First-principles data

We ran PBE on NaCdAsO4 [No. 62] and found that its density is 4.541 g/cm³, its mean distance to the nearest neighbour is 1.894 Å, its lattice constant a is 11.34 Å, its lattice constant b is 6.665 Å, its lattice constant c is 5.310 Å and its mean distance from the Cd site to its 6 nearest neighbours is 2.356 Å. Experimentally, it has a = 11.159, b = 6.55, c = 5.233 Å (293 K, diffraction, on the paper's own axes).
We ran r²SCAN on NbW [No. 156] and found that its density is 13.20 g/cm³, its mean distance to the nearest neighbour is 2.731 Å, its lattice constant a is 3.057 Å, its lattice constant c is 12.90 Å and its mean distance from the Nb site to its 12 nearest neighbours is 2.938 Å.
We ran rev-vdW-DF2 on hexagonal GaTe and found that its density is 5.319 g/cm³, its mean distance to the nearest neighbour is 2.572 Å, its lattice constant a is 4.104 Å, its lattice constant c is 16.89 Å and its mean distance from the Te site to its 3 nearest neighbours is 2.694 Å. When GaTe (P63/mmc) is measured, a = 4.06, c = 16.96 Å (GaS type). When GaTe (monoclinic, C2/m) is measured, the density is 5.44 g/cm³.
We ran PBEsol on In2GaAlAs4 [No. 25] and found that its density is 5.122 g/cm³, its mean distance to the nearest neighbour is 2.511 Å, its lattice constant a is 4.154 Å, its lattice constant b is 8.309 Å, its lattice constant c is 5.880 Å and its mean distance from the As site to its 4 nearest neighbours is 2.547 Å.
We ran PBEsol on SrTeO3 [P21/m] (remark: doubtful) and found that its density is 5.427 g/cm³ and its lattice constant c is 6.827 Å. Experimentally, SrTeO3 (phase not stated) has a density of 4.82 g/cm³.
We ran r²SCAN on Sn2WSiO8 [R3m] and found that its density is 3.014 g/cm³, its mean distance to the nearest neighbour is 1.756 Å, its lattice constant a is 5.827 Å, its lattice constant c is 32.46 Å and its mean distance from the W site to its 4 nearest neighbours is 1.784 Å.
When NiAs-type NiSe is calculated with rev-vdW-DF2, the density is 7.483 g/cm³, the mean distance to the nearest neighbour is 2.492 Å, the lattice constant a is 3.684 Å, the lattice constant c is 5.199 Å and the shortest distance from Ni to another atom is 2.492 Å. Experimentally, NiSe (P63/mmc) has a density of 7.2 g/cm³ (hexagonal, 298 K) and a = 3.7, c = 5.3 Å (NiAs type).
When BaCaTi2O6 [No. 123] is calculated with PBE, the density is 4.935 g/cm³, the mean distance to the nearest neighbour is 2.122 Å, the lattice constant a is 3.963 Å, the lattice constant c is 7.910 Å and the mean distance from the Ti site to its 6 nearest neighbours is 1.980 Å.
When ZrTiO4 [No. 7] is calculated with PBEsol, the density is 5.202 g/cm³, the mean distance to the nearest neighbour is 1.913 Å, the lattice constant a is 4.946 Å, the lattice constant b is 4.947 Å, the lattice constant c is 5.332 Å and the β of the conventional cell is 96.41 °. Measurements on ZrTiO4 (orthorhombic, Pbcn) find a density of 5.15 g/cm³ (theoretical density from unit cell).
When Sc2GaAlSe6 [No. 8] is calculated with r²SCAN, the density is 4.652 g/cm³, the mean distance to the nearest neighbour is 2.519 Å, the lattice constant a is 15.10 Å, the lattice constant b is 3.864 Å, the lattice constant c is 8.413 Å and the β of the conventional cell is 106.2 °.
We ran PBE on MnFePtNi [No. 47] and found that its density is 11.54 g/cm³, its mean distance to the nearest neighbour is 2.629 Å, its lattice constant a is 3.655 Å, its lattice constant b is 3.780 Å, its lattice constant c is 3.798 Å and its mean distance from the Fe site to its 12 nearest neighbours is 2.648 Å.
We ran r²SCAN on A15 Cr3Ir (ε_[110] = +0.8%, uniaxial) and found that its density is 11.81 g/cm³, its mean distance to the nearest neighbour is 2.368 Å, its shortest distance from Cr to its first shell of neighbours is 2.298 Å, its longest distance from Cr to its first shell of neighbours is 2.841 Å and its mean transverse strain is -0.277 %.
We ran PBE+D3(BJ) on AgP2TaSe6 [C2] and found that its density is 5.906 g/cm³, its mean distance to the nearest neighbour is 2.349 Å, its lattice constant a is 6.220 Å, its lattice constant b is 11.88 Å, its lattice constant c is 6.531 Å and its β of the conventional cell is 106.1 °.
When hexagonal Ni2In is calculated with PBEsol, the density is 9.586 g/cm³, the mean distance to the nearest neighbour is 2.493 Å, the lattice constant a is 4.244 Å, the lattice constant c is 5.158 Å and the mean distance from the In site to its 11 nearest neighbours is 2.647 Å. As measured, Ni2In (P63/mmc) has a = 4.19, c = 5.16 Å (B8_2).
When AuCu3-type ThSn3 [Pm-3m] (-1% biaxial strain in the (001) plane) is calculated with r²SCAN, the density is 9.199 g/cm³, the mean distance to the nearest neighbour is 3.320 Å, the shortest distance from Th to its first shell of neighbours is 3.320 Å, the longest distance from Th to its first shell of neighbours is 3.363 Å and the strain normal to the (001) plane is 1.535 %. Measurements on unstrained ThSn3 (L12, Pm-3m) find a density of 9.3 g/cm³ (298 K, X-ray powder diffraction).
We ran PBE on CsBiTi2O6 [P4/mmm] and found that its density is 6.909 g/cm³, its mean distance to the nearest neighbour is 2.142 Å, its lattice constant a is 4.046 Å, its lattice constant c is 7.834 Å and its mean distance from the Bi site to its 12 nearest neighbours is 2.716 Å.